When the Ta-W compound TaW4 in I4/mmm is calculated with PBEsol, the volume per atom is 16 A^3/atom. We ran MACE-MPA-0 (machine-learned potential) on barium gallium oxide (BaGa2O4) in Ama2 and found that its volume per atom is 17 A^3/atom. When Zr2SiGeO8 in I-4m2 (+1% biaxial strain in the (110) plane) is calculated with PBEsol, the volume per atom is 11 A^3/atom. When TlAsSe2 in R3m is calculated with vdW-DF3-opt1, the volume per atom is 25 A^3/atom. In the lab, TlAsSe2 (P21/c) shows a volume of 27.29 Å³/atom (293 K, diffraction).